Simulation summary

Q: What does r2SCAN+U give for SrRuO3(O2) (space group P-1)?
A: The net spin moment is 0.00 μB/atom.

Task: estimate the DFT-r2SCAN result for Hf4Ru5Si (hafnium ruthenium silicide) (space group R-3m).
Answer: net spin moment 0.00 μB/atom

Task: estimate the DFT-r2SCAN result for AgAl2O4 (silver aluminum oxide) (space group P2/m).
Answer: net spin moment 0.00 μB/atom

Task: estimate the DFT-PBEsol result for CeZr3C2N2 (space group P2_1/m).
Answer: net spin moment 0.00 μB/atom

Q: What does DFT-r2SCAN give for Fe3Si (space group Pm-3n)?
A: The net spin moment is 1.91 μB/atom.
As measured, Fe3Si (Fm-3m) has a saturation moment per atom of 1.2 μB (saturation magnetization).

Task: estimate the DFT-r2SCAN result for In2Sn2O7 (indium tin oxide) (space group Pnma).
Answer: net spin moment 0.00 μB/atom

Q: What does DFT-r2SCAN give for Rb2Hf6N9 (rubidium hafnium nitride) (space group P-31m)?
A: The net spin moment is 0.00 μB/atom.

Task: estimate the r2SCAN+U result for VF2 (vanadium fluoride) (space group I4/m).
Answer: net spin moment 0.00 μB/atom